Calculated properties

Calculations on NiCuAl$_{3}$ intermetallic [P3m1] with r²SCAN yield a density of states within about 0.2 eV of the Fermi level of 0.188 states/eV per atom, a shear modulus (Hill average) of 93.14 GPa, a Young's modulus (Hill average) of 226.3 GPa, an elastic constant C11 of 247.9 GPa, an elastic constant C12 of 79.53 GPa and an elastic constant C13 of 58.75 GPa.
With r²SCAN, we obtain for NbMo$_{2}$Al intermetallic [P4/mmm] a density of states within about 0.2 eV of the Fermi level of 0.710 states/eV per atom and a mean Fermi velocity of 3.934 10⁵ m/s.
With r²SCAN, we obtain for α-Al (at 3 GPa) a density of states within about 0.2 eV of the Fermi level of 0.346 states/eV per atom, a mean Fermi velocity of 15.32 10⁵ m/s, a Drude plasma energy (mean over directions) of 12.36 eV and a resistivity times mean free path, ρλ (mean over directions) of 5.390 10⁻¹⁶ Ω m². Experiment gives Al (Fm-3m) at ambient pressure a plasma energy of 14.9 eV and a product of resistivity and mean free path of 7.6 10⁻¹⁶ Ω m² (single crystal, by Fuchs' model, residual resistivity against thickness).
Calculations on CsCl-type CuPd (-1.5% biaxial strain in the (110) plane) with r²SCAN (remark: doubtful) yield a density of states within about 0.2 eV of the Fermi level of 0.566 states/eV per atom.
With DFT-LDA, we obtain for MgSnO2 [P-4m2] (remark: doubtful) a density of states within about 0.2 eV of the Fermi level of 0.060 states/eV per atom.
Calculations on rock-salt HfN [Fm-3m] (at 3 GPa) with GGA-PBE yield a density of states within about 0.2 eV of the Fermi level of 0.308 states/eV per atom, a mean Fermi velocity of 10.75 10⁵ m/s, a Drude plasma energy (mean over directions) of 9.227 eV and a resistivity times mean free path, ρλ (mean over directions) of 6.561 10⁻¹⁶ Ω m². As measured, HfN (Fm-3m) has a plasma energy of 8.09 eV (film, 295 K, Drude-Lorentz fit to published optical spectra).
With DFT-LDA, we obtain for CaZn$_{2}$Sb$_{2}$ (calcium zinc antimonide) [P-3m1] (at 1 GPa) a density of states within about 0.2 eV of the Fermi level of 0.047 states/eV per atom.
With r²SCAN, we obtain for B2 RuTi [Pm-3m] a density of states within about 0.2 eV of the Fermi level of 0.225 states/eV per atom, a mean Fermi velocity of 7.493 10⁵ m/s, a shear modulus (Hill average) of 118.7 GPa, a Young's modulus (Hill average) of 303.7 GPa, an elastic constant C11 of 456.2 GPa and an elastic constant C12 of 116.3 GPa.
With GGA-PBE, we obtain for TaVMoC$_{2}$ (tantalum vanadium molybdenum carbide) [R3m] a density of states within about 0.2 eV of the Fermi level of 0.619 states/eV per atom.
With AM05, we obtain for fluorite-type Al$_{2}$Pt (at 4.5 GPa) a density of states within about 0.2 eV of the Fermi level of 0.383 states/eV per atom and a mean Fermi velocity of 10.08 10⁵ m/s.
With GGA-PBEsol, we obtain for CdO (cadmium oxide) [Fm-3m] (remark: doubtful) a density of states within about 0.2 eV of the Fermi level of 0.046 states/eV per atom.
With r²SCAN, we obtain for TaNi2 [I4/mmm] a density of states within about 0.2 eV of the Fermi level of 0.391 states/eV per atom, a mean Fermi velocity of 4.538 10⁵ m/s, a Drude plasma energy (mean over directions) of 4.260 eV, a Drude plasma energy (in the basal plane) of 4.449 eV, a Drude plasma energy (along c) of 3.853 eV and a resistivity times mean free path, ρλ (mean over directions) of 13.51 10⁻¹⁶ Ω m².
With PW91, we obtain for CoCuGa$_{2}$ intermetallic [Fm-3m] a density of states within about 0.2 eV of the Fermi level of 0.513 states/eV per atom and a mean Fermi velocity of 5.788 10⁵ m/s.
With GGA-PBEsol, we obtain for Ca2N [R-3m] a density of states within about 0.2 eV of the Fermi level of 0.302 states/eV per atom, a mean Fermi velocity of 4.569 10⁵ m/s, a shear modulus (Hill average) of 15.74 GPa, a Young's modulus (Hill average) of 41.27 GPa, an elastic constant C11 of 105.2 GPa and an elastic constant C12 of 29.68 GPa.
Calculations on BaAu$_{2}$ intermetallic [P6/mmm] with optB88-vdW yield a density of states within about 0.2 eV of the Fermi level of 0.321 states/eV per atom and a mean Fermi velocity of 6.257 10⁵ m/s.
Calculations on epsilon-NTa [P-62m] (+1.5% shear strain between [11-20] and [1-100]) with GGA-PBEsol yield a density of states within about 0.2 eV of the Fermi level of 0.096 states/eV per atom, a Drude plasma energy (mean over directions) of 3.252 eV, a resistivity times mean free path, ρλ (mean over directions) of 34.59 10⁻¹⁶ Ω m², an energy relative to the unstrained cell of 1.321 meV/atom and a shear stress of 2.514 GPa.
Calculations on L12 Al$_{3}$Sc (+0.8% biaxial strain in the (111) plane) with GGA-PBE yield a density of states within about 0.2 eV of the Fermi level of 0.342 states/eV per atom, a mean Fermi velocity of 6.958 10⁵ m/s, an energy relative to the unstrained cell of 1.289 meV/atom and a mean in-plane stress, positive in tension of 1.488 GPa.
With GGA-PBEsol, we obtain for HfMo$_{2}$ intermetallic [Fd-3m] a density of states within about 0.2 eV of the Fermi level of 0.522 states/eV per atom, a Drude plasma energy (mean over directions) of 5.186 eV and a resistivity times mean free path, ρλ (mean over directions) of 11.46 10⁻¹⁶ Ω m².
Calculations on Ag [Fm-3m] (+4.5% shear strain between [110] and [001]) with GGA-PBE yield a density of states within about 0.2 eV of the Fermi level of 0.260 states/eV per atom, a mean Fermi velocity of 14.19 10⁵ m/s, a Drude plasma energy (mean over directions) of 9.225 eV and a resistivity times mean free path, ρλ (mean over directions) of 8.365 10⁻¹⁶ Ω m². When unstrained Ag (Fm-3m) is measured, the plasma energy is 9.1 eV (Drude model parameter).
Calculations on AlB2-type B$_{2}$Y with DFT-LDA yield a density of states within about 0.2 eV of the Fermi level of 0.337 states/eV per atom and a mean Fermi velocity of 5.858 10⁵ m/s.
Calculations on hexagonal B$_{2}$Mg (-2.4% biaxial strain in the (11-20) plane) with r²SCAN yield a density of states within about 0.2 eV of the Fermi level of 0.214 states/eV per atom, a mean Fermi velocity of 8.871 10⁵ m/s, a Drude plasma energy (mean over directions) of 7.341 eV, a resistivity times mean free path, ρλ (mean over directions) of 8.816 10⁻¹⁶ Ω m², an energy relative to the unstrained cell of 14.22 meV/atom and a mean in-plane stress, positive in tension of -10.55 GPa. When B2Mg (P6/mmm) is measured, the plasma energy is 6.3 eV (roughly, along c, from the spectral weight below 1.7 eV, at room temperature, by ellipsometry and reflectivity, on a single crystal).
Calculations on Cu [Fm-3m] with RPBE yield a density of states within about 0.2 eV of the Fermi level of 0.299 states/eV per atom, a mean Fermi velocity of 11.18 10⁵ m/s, a Drude plasma energy (mean over directions) of 8.942 eV and a resistivity times mean free path, ρλ (mean over directions) of 6.928 10⁻¹⁶ Ω m². Experimentally, it has a plasma energy of 9.3 eV (bulk).
With PBE+SOC, we obtain for Hf2Ge [I4/mcm] (+0.75% biaxial strain in the (001) plane) a density of states within about 0.2 eV of the Fermi level of 0.404 states/eV per atom.
With r²SCAN, we obtain for LiGaGe (lithium gallium germanide) [P6$_{3}$mc] a density of states within about 0.2 eV of the Fermi level of 0.026 states/eV per atom.
Calculations on gray antimony (Sb) with DFT-LDA (remark: doubtful) yield a density of states within about 0.2 eV of the Fermi level of 0.066 states/eV per atom.
With r²SCAN, we obtain for InCu$_{2}$Sb (indium copper antimonide) [P-6m2] a density of states within about 0.2 eV of the Fermi level of 0.286 states/eV per atom, a mean Fermi velocity of 10.19 10⁵ m/s, a Drude plasma energy (mean over directions) of 6.854 eV, a Drude plasma energy (in the basal plane) of 7.289 eV, a Drude plasma energy (along c) of 5.888 eV and a resistivity times mean free path, ρλ (mean over directions) of 11.85 10⁻¹⁶ Ω m².
With GGA-PBE, we obtain for ZrWAlC (zirconium tungsten aluminum carbide) [P6$_{3}$mc] (on the lattice of NbWAlC) a density of states within about 0.2 eV of the Fermi level of 0.464 states/eV per atom.
With r²SCAN, we obtain for Cu3Au-type Ir$_{3}$Zr (+3% biaxial strain in the (001) plane) a density of states within about 0.2 eV of the Fermi level of 0.662 states/eV per atom, a mean Fermi velocity of 5.274 10⁵ m/s, an energy relative to the unstrained cell of 35.69 meV/atom and a mean in-plane stress, positive in tension of 12.02 GPa.
With vdW-DF-C09, we obtain for Mo3Ru2Al [P4/mmm] a density of states within about 0.2 eV of the Fermi level of 0.742 states/eV per atom.
Calculations on TiMoCu$_{2}$ intermetallic [P-6m2] with WC yield a density of states within about 0.2 eV of the Fermi level of 0.939 states/eV per atom.
With GGA-PBEsol, we obtain for Zr$_{3}$Si (zirconium silicide) [Pm-3m] a density of states within about 0.2 eV of the Fermi level of 1.028 states/eV per atom, a mean Fermi velocity of 3.566 10⁵ m/s, a Drude plasma energy (mean over directions) of 4.926 eV and a resistivity times mean free path, ρλ (mean over directions) of 8.937 10⁻¹⁶ Ω m².
Calculations on 3R-CaSi$_{2}$ [R-3m] with GGA-PBEsol yield a density of states within about 0.2 eV of the Fermi level of 0.251 states/eV per atom, a mean Fermi velocity of 4.099 10⁵ m/s, a Drude plasma energy (mean over directions) of 2.446 eV, a Drude plasma energy (in the basal plane) of 2.170 eV, a Drude plasma energy (along c) of 2.920 eV and a resistivity times mean free path, ρλ (mean over directions) of 37.28 10⁻¹⁶ Ω m².